- wurtzite aluminum antimonide, ε_biax = -1.5% in the (10-10) plane: PET-MAD-S 1.6+D3(BJ) (machine-learned potential) (remark: without LO-TO splitting) top optical phonon 338 cm-1; vs expt.: unstrained AlSb (F-43m): highest zone-centre phonon = 319 cm⁻¹ (infrared reststrahlen reflectivity)
- Fe2CoNi [P4/mmm], -0.75% uniaxial strain along [100]: MEAM (force field) energy relative to the unstrained cell 0.063 meV/atom, uniaxial stress, positive in tension -0.234 GPa
- ordered PbS0.5Se0.5 [P3m1]: DFT (PBEsol) hole mass (harmonic mean over directions) 0.253 m_e, elastic constant C11 54.60 GPa, elastic constant C12 56.54 GPa, elastic constant C13 10.41 GPa, elastic constant C33 89.95 GPa
- ordered GeS0.25Se1.75 [C2], ε_biax = +0.5% in the (010) plane: r2SCAN meta-GGA mean electron mass 1.40 m_e